Simulation summary

YZn2Al (Cmcm) by TM (remark: doubtful: it includes the strain energy of another functional's geometry) -> formation energy -0.4 eV/atom
Pt6CrV (No. 187) by MACE-MPA-0 (machine-learned potential) -> formation energy -0.3 eV/atom
AuPt3Sb8 (No. 148) by r²SCAN -> formation energy -0.4 eV/atom
Co2SrGeP (No. 8) by LDA (remark: doubtful: it includes the strain energy of another functional's geometry) -> formation energy -0.7 eV/atom
Mg4Hg2S2Te3Se (No. 8) by r²SCAN -> formation energy -0.9 eV/atom
Cd2SiGeO6 (R-3), R-3 order with 0% unlike pairs by MACE-MPA-0+D3(BJ) (machine-learned potential) -> formation energy -1.9 eV/atom
cubic perovskite NbBaO3 (No. 221) by SevenNet-l3i5 (machine-learned potential) -> formation energy -2.8 eV/atom
AuScHg (No. 189) by SG4 -> formation energy -0.6 eV/atom
iron platinum (No. 166) by PBEsol -> formation energy -0.1 eV/atom [observed: FePt (P4/mmm): formation enthalpy -46 kJ/mol (high-temperature direct synthesis calorimetry)]
PtCo3Se4S4 (No. 12) by rVV10 -> formation energy -0.4 eV/atom
PtFe7 (No. 65) by PBEsol -> formation energy 0.1 eV/atom
Ag3PrSb2 (No. 164) by PBEsol -> formation energy -0.4 eV/atom
MnCo2Al (P42/mmc) by PET-OMat-S (machine-learned potential) -> formation energy -0.3 eV/atom [observed: MnCo2Al (alloy, Pm-3m): formation enthalpy -110.4 kJ/mol (298 K, high-temperature direct synthesis calorimetry)]
ZnSn3Cd2O6 (No. 99) by r2SCAN+rVV10 -> formation energy -1.2 eV/atom
SnRu2La2Si (No. 99) by optB88-vdW (remark: doubtful: it includes the strain energy of another functional's geometry) -> formation energy -0.6 eV/atom
AgCu2Sn3S8 (No. 166) by LDA (remark: doubtful: it includes the strain energy of another functional's geometry) -> formation energy -0.4 eV/atom
La2Co4GeSb3 (P-4m2) by mBEEF -> formation energy -0.6 eV/atom
Se7O6F30 (No. 148) by r2SCAN+rVV10 -> formation energy -1.5 eV/atom
CoNi8CuSn2 (P3m1) by vdW-DF-cx (remark: doubtful: it includes the strain energy of another functional's geometry) -> formation energy 0.0 eV/atom
InYS2 (Cmme) by BEEF-vdW (remark: doubtful: it includes the strain energy of another functional's geometry) -> formation energy -1.2 eV/atom
Rh5Zr (No. 65) by r²SCAN -> formation energy -0.5 eV/atom
Zn4NbTi (No. 216) by PET-MAD-S 1.6 (machine-learned potential) -> formation energy -0.2 eV/atom
Fe5Co2Ni5 (C2/m) by r2SCAN+rVV10 (remark: doubtful: it includes the strain energy of another functional's geometry) -> formation energy -0.1 eV/atom
Co4FeNi5 (No. 123) by SevenNet-l3i5 (machine-learned potential) -> formation energy 0.1 eV/atom
Sn2AuSb3 (No. 8), Cm order by PET-OMat-S (machine-learned potential) -> formation energy 0.0 eV/atom
ordered ZrSe0.5S0.5 (No. 39) by PBEsol -> formation energy -1.4 eV/atom
Cd5Mg2Se2Te5 (No. 160) by r²SCAN -> formation energy -0.8 eV/atom
MnAgTe2 (No. 8) by rMS-RPBEl (remark: doubtful: it includes the strain energy of another functional's geometry) -> formation energy -0.2 eV/atom
Ag2GeSTe2 (No. 36) by LAK -> formation energy -0.2 eV/atom
AlAu2Li (No. 225) by PET-OMAD-S (machine-learned potential) -> formation energy -0.6 eV/atom
Ni2PtCo (No. 119) by rev-vdW-DF2 (remark: doubtful: it includes the strain energy of another functional's geometry) -> formation energy -0.1 eV/atom
Al3In2NSb4 (No. 160) by PBEsol -> formation energy 0.1 eV/atom